Computed values

CuSn₃O₄ (#42) by PW91 (remark: doubtful) => reciprocal of the direction-averaged inverse hole effective mass 1.274 mₑ
In₂Ga₃AlN₆ (#8) by SCAN => reciprocal of the direction-averaged inverse hole effective mass 0.468 mₑ
InAl₂Sb₃ (#1), +1.5% [001] uniaxial strain by PBE (remark: doubtful: it relaxed to a cell whose proportions differ from the given one's by over 8%) => reciprocal of the direction-averaged inverse hole effective mass 0.082 mₑ, energy relative to the unstrained structure 1.549 meV atom⁻¹, uniaxial stress (+ tensile, − compressive) 1.013 GPa
Tl₅RbCl₅Br (#47), ε_biax = -2.4% in the (001) plane by PBE => reciprocal of the direction-averaged inverse hole effective mass 0.485 mₑ, energy relative to the unstrained structure 3.552 meV atom⁻¹, avg. in-plane stress (+ = tension) -0.680 GPa
Cd₂BeSSe₂ (#119) by LDA => reciprocal of the direction-averaged inverse hole effective mass 0.245 mₑ
Cs₃ZnCl₅ (#140), +3% [110] uniaxial strain, lateral dimensions fixed by PBE (remark: doubtful) => reciprocal of the direction-averaged inverse hole effective mass 2.285 mₑ
wurtzite ZnS by PBEsol+D3 => reciprocal of the direction-averaged inverse hole effective mass 0.445 mₑ; vs experiment: hole mass = 0.49 m_e (in the basal plane, top)
Pb8S3Se5 (Pm) by rev-vdW-DF2 (remark: doubtful) => reciprocal of the direction-averaged inverse hole effective mass 0.127 mₑ
Sr₂TiN₂F₂ (#139), under an applied pressure of 10 GPa by r2SCAN => reciprocal of the direction-averaged inverse hole effective mass 0.848 mₑ
ZrSi₄C₅ (#160) by PBE => reciprocal of the direction-averaged inverse hole effective mass 0.320 mₑ
HgClI (#115), shear strain of +4.5% between the [100] and [001] directions by PBEsol+D3 (remark: doubtful) => reciprocal of the direction-averaged inverse hole effective mass 0.571 mₑ
MgScGaO4 (R3m), +3% biaxial strain in the (0001) plane by mBJ => reciprocal of the direction-averaged inverse hole effective mass 1.635 mₑ
Hf2SnGeO8 (Cmmm), -1.5% biaxial strain in the (010) plane by rev-vdW-DF2 => reciprocal of the direction-averaged inverse hole effective mass 1.770 mₑ
SnZnSSe (R3m) by PBEsol => reciprocal of the direction-averaged inverse hole effective mass 0.214 mₑ
LaYAl₂O₆ (#121) by PBEsol => reciprocal of the direction-averaged inverse hole effective mass 1.060 mₑ
In₂GeSiO₇ (#8) by mBJ (remark: doubtful) => reciprocal of the direction-averaged inverse hole effective mass 2.721 mₑ
YScAlN₃ (#12) by PBEsol (remark: doubtful: the gap is so narrow that the bands may be inverted) => reciprocal of the direction-averaged inverse hole effective mass 0.353 mₑ
NaBiZr2O6 (P4mm) by PBEsol (remark: doubtful) => reciprocal of the direction-averaged inverse hole effective mass 1.855 mₑ
ordered W₀.₅Mo₀.₅S₂ (#187), ε_biax = -1.5% in the (0001) plane by GFN1-xTB (tight binding) (remark: doubtful: it relaxed to a cell whose proportions differ from the given one's by over 8%) => reciprocal of the direction-averaged inverse hole effective mass 0.807 mₑ, energy relative to the unstrained structure 5.325 meV atom⁻¹, avg. in-plane stress (+ = tension) -3.381 GPa
LaYO₃ (#12), ε_biax = -1% in the (001) plane by PW91 => reciprocal of the direction-averaged inverse hole effective mass 1.918 mₑ
ordered BaZr₀.₅Ti₀.₅O₃ (#25), +1.5% [001] uniaxial strain by r2SCAN (remark: doubtful) => reciprocal of the direction-averaged inverse hole effective mass 1.366 mₑ
TiSiO₄ (#3), ε_biax = +3% in the (010) plane by LDA (remark: doubtful) => reciprocal of the direction-averaged inverse hole effective mass 2.054 mₑ
BiSbS₃ (#5), under biaxial strain of +3% in the (001) plane, other dimensions fixed by r2SCAN+D4 => reciprocal of the direction-averaged inverse hole effective mass 0.946 mₑ, energy relative to the unstrained structure 5.294 meV atom⁻¹, avg. in-plane stress (+ = tension) 0.983 GPa
Na2LiAlH6 (Fm-3m), +2% uniaxial strain along [110] by r2SCAN (remark: doubtful) => reciprocal of the direction-averaged inverse hole effective mass 0.644 mₑ